Calculated properties

| Crystal | Space group | Functional | Remark | Volume [A^3/atom] | measured |
|---|---|---|---|---|---|
| C13H6F3I2N | P212121 | PET-OMAD-S+D3(BJ) (machine-learned potential) | doubtful: it relaxed to a cell whose proportions differ from the given one's by over 8% | 13 | volume = 13.91 Å³/atom (120 K, diffraction) |